DFT results

According to r²SCAN, cubic K2SiF6 (space group Fm-3m) has a cell volume per atom of 14.4 A^3/atom. Measurements on it find a volume of 14.47 Å³/atom (diffraction). At the GGA-PBE level, orthorhombic Cs4SrMnS4 (space group I222) shows a ρ of 3.57 g cm⁻³, an E_compound − E_competing phases of 65 meV/atom and an energy of cohesion of 3.25 eV atom⁻¹. According to r2SCAN+rVV10, Te5O4F22 (space group I4/mmm) has a ρ of 3.11 g cm⁻³, an E_compound − E_competing phases of 42 meV/atom and an energy of cohesion of 3.38 eV atom⁻¹. According to r²SCAN, tetragonal HfB2O5 (space group I41/amd) has a cell volume per atom of 10.9 A^3/atom. At the r²SCAN level, tetragonal Tc3P (space group I-4) shows a ΔEf of -0.38 eV atom⁻¹. According to GGA-PBE, hexagonal LaSc3O6 (space group P63/m) has a calculated VBM–CBM gap of 3.32 eV. According to r2SCAN+D4, monoclinic C12N8S2 (space group C2/m) has a ρ of 1.67 g cm⁻³ and an E_compound − E_competing phases of 454 meV/atom. According to r²SCAN, cubic PbMnF6 (space group Fm-3m) has a ρ of 4.12 g cm⁻³ and an energy of cohesion of 4.06 eV atom⁻¹. According to r²SCAN, ThCN (space group C2/c) has a ρ of 8.40 g cm⁻³, an E_compound − E_competing phases of 30 meV/atom and an energy of cohesion of 7.26 eV atom⁻¹. According to HSE, tetragonal KMnTe2 (space group I-4m2) has a calculated VBM–CBM gap of 0.00 eV. According to r²SCAN, rhombohedral Li2ZnS2 (space group R3m) (treated as non-magnetic) has a ρ of 2.72 g cm⁻³ and an energy of cohesion of 3.38 eV atom⁻¹. At the a test of r2SCAN+U's magnetic order (no splitting calculated) level, BiCoO(AsO4) (space group P-1) shows an average altermagnetic spin splitting (HSE06) of 0.000 eV. At the r²SCAN level, monoclinic AgAsO3 (space group C2/m) shows a ΔEf of -0.95 eV atom⁻¹. At the r²SCAN level, orthorhombic europium(II) metasilicate (space group P212121) shows a ΔEf of -3.16 eV atom⁻¹. According to r2SCAN fit to orders, tetragonal RbNaMn2P2 (space group P4/nmm) (transition: Néel) has a Weiss temperature θ from a fit to spin-configuration energies of -2458 K. At the r²SCAN level, trigonal Cd2AuGaO4 (space group P-3m1) shows a max. atomic moment of 0.10 Bohr magnetons, a Js of 0.02 T, a magnitude of the spin polarisation P at the Fermi energy of 75 % and a magnetic energy difference ΔE = E_other − EFM (lowest-energy other order) of 6 meV per magnetic atom.